Computed values

* PbB2SnO6 (space group R-3), +1% uniaxial strain along [0001]: r2SCAN0+SOC calculated band gap E_g 5.87 eV
* orthorhombic Ca3 Ge1 O1 (space group Imma, No. 74), +2.25% biaxial strain in (001), no Poisson relaxation: HSE03 calculated band gap E_g 0.50 eV [lab value: unstrained Ca3 Ge1 O1 (Imma): band gap = 0.8 eV (powder, diffuse reflectance)]